We ran DFT (r2SCAN) on Nb$_4$Mo intermetallic (space group I4/m, No. 87) (+0.5% biaxial strain in the (001) plane) and found that its lattice constant a is 7.382 Å, its lattice constant c is 3.222 Å, its density is 8.842 g/cm³, its mean distance to the nearest neighbour is 2.789 Å, its shortest distance from Nb to its first shell of neighbours is 2.789 Å and its longest distance from Nb to its first shell of neighbours is 3.365 Å.

When CsRbSr2P2 (space group P4mm) is calculated with DFT (LDA), the energy of formation is -0.77 eV/atom.

We ran DFT (r2SCAN) on nickel palladium silver oxide (NiPdAg$_2$O$_4$) (space group P2/m, No. 10) (+1% biaxial strain in the (001) plane) and found that its lowest optical phonon at the zone centre (negative if imaginary) is 31.03 cm⁻¹.

We ran DFT (r2SCAN) on ZnSiN$_2$ (zinc silicon nitride) (space group R3m, No. 160) (at 2.5 GPa) and found that its change in volume is -1.297 %.

We ran r2SCAN+D3(BJ)-ATM on AgCd$_2$GaSe$_2$S$_2$ (space group Fmm2, No. 42) (remark: doubtful) and found that its mean electronic relative permittivity is 6.401 and its long-wavelength refractive index (mean over directions) is 2.530.

We ran hybrid DFT (HSE06) on rutile vanadium(IV) oxide (+0.75% biaxial strain in the (110) plane) and found that its volume is 9.8 Å³/atom. Experimentally, unstrained VO2 (P42/mnm) has a volume of 9.77 Å³/atom (diffraction).

When V$_4$SnB$_2$Se (space group P-6m2, No. 187) is calculated with LDA+U, the volume is 12.9 Å³/atom.

We ran DFT (r2SCAN) on MnO$_2$ (manganese(IV) oxide) (space group Pnnm, No. 58) (at 4.5 GPa) and found that its theoretical band gap is 0.57 eV. When MnO2 (β) at ambient pressure is measured, the band gap is 0.26 eV (thermal gap from intrinsic conduction, intrinsic conductivity vs temperature).

When Ca4As2BrI (space group R-3m) (+4.5% shear strain between [11-20] and [1-100]) is calculated with r2SCAN+SOC, the theoretical band gap is 1.69 eV.

We ran DFT (PBEsol) on ordered Ga$_{0.25}$Al$_{0.75}$P (space group P3m1, No. 156) (on the lattice of GaAl3As4) and found that its static permittivity is 12.1.

We ran DFT (PBEsol) on iridium cobalt nickel silicide (IrCoNi$_2$Si$_2$) (space group P4mm, No. 99) and found that its density of states within about 0.2 eV of the Fermi level is 0.976 states/eV per atom, its spin polarisation near the Fermi level is -49.83 %, its shear modulus (Hill average) is 66.89 GPa, its Young's modulus (Hill average) is 183.4 GPa, its elastic constant C11 is 275.4 GPa and its elastic constant C12 is 227.2 GPa.

We ran optB88-vdW on Ca$_2$Au intermetallic (space group I4/mmm, No. 139) and found that its volume is 28.3 Å³/atom.

When Zr$_2$Ag$_2$AlGa intermetallic (space group P-6m2, No. 187) is calculated with DFT (PBEsol) (remark: doubtful: it relaxed to a cell whose proportions differ from the given one's by over 8%), the density of states within about 0.4 eV of the Fermi level is 0.632 states/eV per atom, the highest zone-centre vibration of the computed cell is 321.0 cm⁻¹ and the energy of mixing from ZrAgAl and ZrAgGa in the P-6m2 structure is -0.656 meV/atom.

We ran r2SCAN+D3(BJ)+SOC on RbTaSBr$_4$ (space group C2, No. 5) and found that its energy of formation is -1.52 eV/atom.

We ran DFT (PBEsol) on CuPtAg4 (space group C2/m) and found that its density of states within about 0.2 eV of the Fermi level is 0.316 states/eV per atom, its shear modulus (Hill average) is 39.24 GPa, its Young's modulus (Hill average) is 108.1 GPa, its Poisson's ratio (Hill average) is 0.378, its longitudinal speed of sound in a polycrystal is 4.026 km/s and its transverse speed of sound in a polycrystal is 1.785 km/s.

We ran HSE06+BSE on zinc hafnium nitride (ZnHfN$_2$) (space group I-42d, No. 122) and found that its refractive index at 589 nm with excitons is 2.613.

When HfAg5 (space group P4/mmm) is calculated with r2SCAN+SOC, the energy of formation is 0.05 eV/atom.

When InGa$_3$P$_2$Bi$_2$ (space group Amm2, No. 38) is calculated with SevenNet-0 (machine-learned potential) (remark: doubtful: it relaxed to a cell whose proportions differ from the given one's by over 8%), the shear modulus (Hill average) is 11.92 GPa, the Young's modulus (Hill average) is 32.48 GPa, the Poisson's ratio (Hill average) is 0.362, the longitudinal speed of sound in a polycrystal is 3.056 km/s, the transverse speed of sound in a polycrystal is 1.421 km/s and the elastic Debye temperature is 156.4 K.

When KTlPb2Cl6 (space group R3) (+1% biaxial strain in the (10-10) plane) is calculated with hybrid DFT (HSE06), the theoretical smallest direct gap is 3.903 eV.

We ran DFT (r2SCAN) on Mg$_2$Cd$_3$S$_4$Se (space group Imm2, No. 44) (on the lattice of Mg2Zn3S4Se) and found that its mean distance to the nearest neighbour is 2.377 Å and its mean distance from the Cd site to its 4 nearest neighbours is 2.443 Å.

We ran DFT (r2SCAN) on indium tin iodide (In$_2$SnI$_4$) (space group C2/m, No. 12) (at 2 GPa) and found that its volume is 36.4 Å³/atom.

We ran G0W0+BSE on cesium rubidium lithium chloride (CsRbLi$_4$Cl$_6$) (space group C2/m, No. 12) and found that its refractive index at 589 nm with excitons is 1.696.

When FeB$_2$ (iron diboride) (space group P6/mmm, No. 191) is calculated with rev-vdW-DF2+SOC, the net moment is 0.20 μB/atom.

We ran DFT (r2SCAN) on cobalt nitride (Co$_8$N) (space group Fm-3m, No. 225) and found that its volume is 10.3 Å³/atom.